| Compound | Symmetry | System | Theory | Remark | Result | expt. |
|---|---|---|---|---|---|---|
| NiPt | No. 51 | P = 9 GPa | r2SCAN | - | magnetic moment per atom 0.65 μ_B/atom | Ni0.5Pt0.5 (alloy, Fm-3m) at ambient pressure: saturation moment per atom = 0.22 μB (average moment per atom) |
| C28H26N4S4 | No. 2 | P = 3 GPa | r2SCAN+D3(BJ) | - | unit-cell parameter a 5.058 Å; unit-cell parameter b 6.627 Å; lattice parameter c 17.34 Å; ρ_calc 1.688 g/cm^3; average distance from each atom to its closest neighbor 1.197 Å; smallest first-neighbour distance of sulfur 1.722 Å | C28H26N4S4 (P-1): a = 5.27, b = 7.28, c = 18.461 Å (single crystal, 133 K, single-crystal X-ray diffraction, on the paper's own axes) |
| Bi2In9Sn | No. 123 | -0.5% (001) biaxial strain | r2SCAN | - | density of electronic states g(E) within roughly 0.4 eV on either side of the Fermi level 0.478 states/eV per atom | - |
| CuLi2IrH6 | P-3m1 | - | PBEsol | without LO-TO splitting | maximum zone-center phonon frequency (no LO-TO splitting) 2003 cm-1 | - |
| monoclinic benzene (C6H6) | - | -1.5% (001) biaxial strain | HSE06+D3 | - | m_e* 1.44 m₀ | - |
| C6HfNb3Si2 | No. 156 | - | PET-MAD-S 1.6 (machine-learned potential) | - | enthalpy of formation -0.09 eV per atom | - |
| FeIrTiZn | No. 216 | AFM ↑↑↓↓ | r2SCAN | - | magnetic moment per atom 0.00 μ_B/atom | - |
| As3Ca7O2 | No. 139 | - | MACE-MPA-0 (machine-learned potential) | - | single-crystal elastic constant C44 32.10 GPa; polycrystalline Poisson's ratio ν (Hill average) 0.205; aggregate compressional wave velocity V_P 5.304 km s⁻¹; aggregate shear-wave velocity V_S 3.232 km s⁻¹; Debye temperature derived from elastic moduli 377.4 K | - |
| BaGa5Ni2 | No. 71 | - | SevenNet-0 (machine-learned potential) | - | bulk elastic modulus 60 GPa | - |
| N3Zr4 | No. 65 | -2.4% (001) biaxial strain | r2SCAN | - | atomic volume 13.4 A^3/atom | - |
| NaHgF3 | R3c | - | PET-MAD-S 1.6 (machine-learned potential) | without LO-TO splitting | maximum zone-center phonon frequency (no LO-TO splitting) 406 cm-1 | - |
| CNaO5Pu | No. 194 | +2.4% (11-20) biaxial strain | PBEsol | - | out-of-plane strain normal to (11-20) -1.034 % | - |
| C3H3BrN2O3 | P21/m | +0.5% biaxial strain in the (001) plane | HSE06+D3 | - | atomic volume 12.4 A^3/atom | - |
| Co2NiPt | No. 38 | ε_biax = -4.5% in the (100) plane, all other strains zero | PBEsol | - | average distance from each atom to its closest neighbor 2.390 Å; smallest first-neighbour distance of nickel 2.383 Å; longest Ni bond length in the first coordination shell 2.523 Å | - |
| FeNiPt2 | No. 123 | shear strain of +2.25% between the [110] and [001] directions | PBEsol | - | magnetic moment per atom 1.17 μ_B/atom | - |
| Ag2Al2NiRu3 | No. 123 | - | PET-OMat-S (machine-learned potential) | - | Hill-averaged shear modulus G_H 46.47 GPa; modulus of elasticity (Hill average) 126.4 GPa; single-crystal elastic constant C11 193.4 GPa; single-crystal elastic constant C12 109.9 GPa; single-crystal elastic constant C13 144.0 GPa; single-crystal elastic constant C33 171.3 GPa | - |
| SeSn3Te2 | No. 164 | ε_[0001] = -1%, uniaxial | r2SCAN | - | min. optical phonon freq. at Γ (imag. as negative) -56.37 cm-1 | - |
| RbMgBiCl6 | P312 | - | r2SCAN | - | median photon energy hν for optical transitions 9.091 eV | - |
| PS | C2/m | on the lattice of AsS | rVV10 | - | average distance from each atom to its closest neighbor 2.247 Å; average distance from the P site to its 3 nearest neighbors 2.255 Å | - |
| C2H8FN4O4P | No. 9 | - | rVV10 | without LO-TO splitting | maximum zone-center phonon frequency (no LO-TO splitting) 3472 cm-1 | - |
| famatinite-type In0.75Ga0.25As | - | ε_[001] = +1.5%, uniaxial | PBEsol | - | energy relative to the unstrained structure 0.994 meV/atom; longitudinal stress in uniaxial tension (+) or compression (−) 0.821 GPa | - |
| Ag2SeSrTe | No. 156 | - | HSE06 | - | atomic volume 27.3 A^3/atom | - |
| Mo3Te4 | R-3 | +0.8% biaxial strain in the (11-20) plane | r2SCAN0 | - | energy relative to the unstrained structure 0.140 meV/atom; mean biaxial stress (tension positive) 0.158 GPa | - |
| Se3TeWZr | No. 164 | - | r2SCAN+rVV10 | - | ρ_calc 7.257 g/cm^3; average distance from each atom to its closest neighbor 2.655 Å; unit-cell parameter a 3.560 Å; lattice parameter c 26.67 Å; average distance from the Zr site to its 6 nearest neighbors 2.676 Å | - |